Computed values

gamma-titanium aluminide [No. 123], -1% uniaxial deformation along [001] by r2SCAN+rVV10 -> V/N 15.9 A^3/atom
TaW5 [No. 65] by DFT-PBEsol -> V/N 15.9 A^3/atom
Ni2In [No. 227] by SevenNet-0 (machine-learned potential) -> frequency of the lowest Γ-point optical mode (negative values denote imaginary frequencies) 69.06 cm-1
ZrTi3O2S2 [P3m1] by SevenNet-0 (machine-learned potential) (remark: doubtful: it relaxed to a cell whose proportions differ from the given one's by over 8%; without LO-TO splitting) -> maximum zone-center phonon frequency (no LO-TO splitting) 367 cm-1
SiCN2 [No. 31], biaxially strained by +1% in the (001) plane by optB88-vdW -> V/N 9.2 A^3/atom
VGaFe2 [No. 123] by DFT-PBEsol -> V/N 11.3 A^3/atom
Ni3InSi2 [No. 191] by DFT (r2SCAN) -> intrinsic resistivity at 300 K 16.9 μΩ·cm
YMgLa2 [No. 225] by MACE-MPA-0 (machine-learned potential) -> V/N 33.1 A^3/atom
alpha-CdSO4 [Pmn21], at 8 GPa by DFT-PBEsol -> bulk modulus B_0 116 GPa
η-AuSn4 [No. 68], biaxially strained by +1.6% in the (001) plane by DFT (LDA) -> D(E) averaged from about 0.2 eV below to about 0.2 eV above E_F 0.485 states/eV per atom
Pb4SSe3 [No. 47] by WC (remark: doubtful: the gap is so narrow that the bands may be inverted) -> m_e* 0.12 m₀
MgCd3SeS3 [Amm2] by BEEF-vdW -> ΔH_f -0.86 eV per atom
Zn5S3SeTe [No. 160], biaxially strained by -1.5% in the (10-10) plane by HSE12s -> theoretical electronic band gap 1.24 eV
In2NP [P3m1], +1.5% biaxial strain in the (0001) plane by DFT-PBEsol (remark: without LO-TO splitting) -> maximum zone-center phonon frequency (no LO-TO splitting) 523 cm-1
LiZnInSe3 [P1] by hybrid DFT (HSE06) -> V/N 25.2 A^3/atom
Ca2Ge [Fm-3m], +1.5% biaxial strain in the (001) plane, other dimensions held by hybrid DFT (HSE06) -> theoretical smallest valence-to-conduction band gap at the same k-point 1.073 eV
Cs4SSe [R-3m] by DFT-PBEsol -> mean electronic dielectric constant ε_∞ 3.670, direction-averaged n(0) 1.916, optical birefringence (extraordinary minus ordinary) 0.001
PtSSe [No. 12], biaxially strained by +1.2% in the (100) plane by r2SCAN+D3(BJ) -> largest Se–ligand distance in the first coordination shell 2.518 Å, out-of-plane strain normal to (100) -1.040 %
Ga2AlPSb2 [No. 156] by hybrid DFT (HSE06) (remark: doubtful: it includes the strain energy of another functional's geometry) -> ΔH_f -0.32 eV per atom
lead(IV) oxide (PbO2) [No. 58], pressurized to 4.5 GPa by DFT (r2SCAN) (remark: without LO-TO splitting) -> maximum zone-center phonon frequency (no LO-TO splitting) 667 cm-1; vs experimental value: PbO2 (P42/mnm) at ambient pressure: highest zone-centre phonon 653 cm⁻¹ (Raman)
Sc4Al2CN [No. 164] by PET-MAD-S 1.6 (machine-learned potential) -> frequency of the lowest Γ-point optical mode (negative values denote imaginary frequencies) 68.94 cm-1
MgMnCu4Si2S8 [No. 6] by hybrid DFT (HSE06) -> D_calc 3.541 g/cm^3, mean distance to the closest neighbouring atom 2.219 Å, cell length a 6.199 Å, lattice parameter b 7.562 Å, cell length c 6.462 Å, angle between the a and c axes of the conventional cell 90.00 °
tetragonal yttrium dicarbide [No. 139], [110] axis strained by +2%, remaining dimensions unchanged by HISS -> D(E) averaged from about 0.2 eV below to about 0.2 eV above E_F 0.218 states/eV per atom, Fermi velocity averaged over the Fermi surface 10.69 10⁵ m/s, total energy per atom referenced to zero strain 3.569 meV/atom, uniaxial stress (+ tensile, − compressive) 4.012 GPa
Sc6AsP2Se3 [No. 12] by DFT-PBEsol -> bulk modulus B_0 98 GPa